DFT results

compound & symmetry & system & method & remark & result & measured \\
\hline
(100)-oriented monoclinic ordered TiSi0.5Ge0.5 surface & C2/m, monoclinic & 8.7 Å film & DFT (r2SCAN) & - & density of states N(E) averaged over approximately E_F ± 0.2 eV 0.661 states/eV per atom & - \\
monoclinic ordered HfSe0.75S1.25 & Cm, monoclinic & 2D sheet, 3 layers & r2SCAN+rVV10 & - & electron affinity χ 5.2 eV & - \\
rhombohedral ordered YSc0.5Al0.5N2 & R-3m, rhombohedral & silicon substitutional on nitrogen (Si(N)) (next to 3 Al and 3 Y), 1 in 16 & MACE-MPA-0 (machine-learned potential) & - & substitution energy 3.2 eV & - \\
monoclinic Al2Ga4As3NP2 & C2, monoclinic & - & DFT-PBE & - & ΔH_mix relative to Ga2AlAs2P (I-4m2) and Ga2AlN2P (I-4m2) 53.81 meV per atom & - \\
(110)-oriented tetragonal TaZrC2 surface & P4/mmm, tetragonal & 9.2 Å film & PET-MAD-S 1.6 (machine-learned potential) & - & surface energy 1.6 J m-2 & - \\
hexagonal Nb3CN2 & P-6m2, hexagonal & neutral nitrogen on the carbon site (N(C)), 24-atom cell, from the pure elements & DFT-PBEsol & - & energy of formation -2.2 eV & - \\
rhombohedral BiAgS2 & R-3m, rhombohedral & - & DFT-PBEsol & - & volume per atom 21 Å³ per atom & BiAgS2 (P-3m1): volume 22.79 Å³/atom (diffraction) \\
TiS2 & - & aluminum substitutional on titanium (Al(Ti)) in a sheet, 25% Al & SCAN & - & work function φ 6.8 eV & - \\
tetragonal ordered ZnSi0.5Ge0.5As2 & I-4, tetragonal & aluminum substitutional on silicon (Al(Si)), 1 in 4 & DFT-PBE & - & substitution energy -0.2 eV & - \\
(110)-oriented rutile HfO2 surface & - & 10.4 Å film & DFT-PBE & - & surface energy 1.1 J m-2 & - \\
hexagonal Ru3LaSi2 & P6/mmm, hexagonal & gallium substitutional on silicon (Ga(Si)), 25% Ga & DFT (r2SCAN) & - & density of states N(E) averaged over approximately E_F ± 0.4 eV 0.841 states/eV per atom & - \\
cubic Ni4MgCa & F-43m, cubic & neutral interstitial boron (B(i)), 24-atom cell & DFT-PBEsol & - & density of states N(E) averaged over approximately E_F ± 0.4 eV 0.804 states/eV per atom & - \\
(010)-oriented orthorhombic Al2GaP3 surface & Imm2, orthorhombic & 17.4 Å film & DFT-PBEsol & - & calculated band gap E_g 1.0 eV & - \\
(100)-oriented tetragonal Zn2CdS2Se surface & I-4m2, tetragonal & 4.0 Å film & DFT-PBEsol & - & surface energy 0.4 J m-2 & - \\
rhombohedral Al5Ni2 & R-3m, rhombohedral & - & DFT (LDA) & - & volume per atom 14 Å³ per atom & - \\
(11-20)-oriented rhombohedral Nb4C3 surface & R3m, rhombohedral & 4.7 Å film & MACE-MPA-0 (machine-learned potential) & - & surface energy 2.7 J m-2 & - \\
monoclinic ordered Sc0.25In0.5Al0.25N & C2/m, monoclinic & neutral interstitial nitrogen (N(i)), 32-atom cell, from the pure elements & DFT-PBEsol & - & energy of formation 2.4 eV & - \\
hexagonal BN & P-6m2, hexagonal & - & rev-vdW-DF2 & doubtful & directionally averaged hole effective mass (harmonic mean) 0.926 m0 & - \\
orthorhombic TiO2 & Cmmm, orthorhombic & bismuth substitutional on titanium (Bi(Ti)) (site 2 of 2), under +3% of biaxial strain in the (110) plane, 1 in 8 & DFT (LDA) & - & unit-cell edge length a 6.504 Å; length of lattice vector b 6.634 Å; c lattice constant 3.011 Å; average bond length at the dopant site (6 nearest neighbors) 2.179 Å; relative change in mean atomic volume 2.433 % & - \\
(111)-oriented fluorite-type CuAl2 surface & - & 13.2 Å film & DFT (r2SCAN) & - & avg. NN distance r_NN 2.455 Å; film thickness (nucleus to nucleus) 11.20 Å; minimum interatomic distance 2.426 Å & - \\
ferrite (Fe) & - & - & EAM (force field) & - & volume per atom 12 Å³ per atom & volume 11.64 Å³/atom (10 K, diffraction) \\
cubic NiCo & Fd-3m, cubic & - & DFT-PBEsol & - & net magnetization 1.1 μ_B/atom & Co0.5Ni0.5 (alloy, fcc, Fm-3m): saturation moment per atom 1.173 μB (298 K) \\
2H-WTe2 & P6_3/mmc, hexagonal & 2D sheet, 4 layers & HSE06@PBE & - & calculated band gap E_g 1.3 eV & WTe2 (6-layer polytype, Pmn21): band gap 0.03 eV (film, doped, 2 layers, 10 K, ARPES) \\
(11-20)-oriented trigonal Si3CGe2 surface & P3m1, trigonal & 5.4 Å film & DFT-PBEsol & - & density of states N(E) averaged over approximately E_F ± 0.2 eV 0.402 states/eV per atom & - \\
(110)-oriented CaF2-type CoSi2 surface & - & 7.5 Å film & DFT (r2SCAN) & - & surface energy 1.9 J m-2 & - \\
rhombohedral Sb & R-3m & (0001) surface, 18.4 Å film & DFT-PBEsol & - & surface energy 0.3 J m-2 & - \\
monoclinic PdAg2P2O7 & C2/c, monoclinic & nitrogen substitutional on oxygen (N(O)) (site 2 of 4), 1 in 14 & DFT-PBE & doubtful & unit-cell edge length a 16.54 Å & - \\
(100)-oriented orthorhombic ordered Ta0.25Nb0.75S2 surface & Cmmm, orthorhombic & 12.7 Å film & DFT-PBEsol & - & work function φ 5.0 eV & - \\
(100)-oriented monoclinic CuCo surface & C2/m, monoclinic & 4.1 Å film & DFT-PBE & - & surface energy 1.6 J m-2 & - \\
(010)-oriented monoclinic NbTaO5 surface & P2_1/m, monoclinic & 9.6 Å film & DFT-PBEsol & - & ionization energy 6.2 eV & - \\
monoclinic ordered MgGeAs0.5P1.5 & C2, monoclinic & - & DFT-PBE & - & effective mass of electrons 0.14 m0 & - \\
WCr3O8 & Cmmm & neutral Li interstitial, 24-atom cell, from the pure elements & DFT-PBE & doubtful: it includes the strain energy of another functional's geometry & energy of formation -1.4 eV & - \\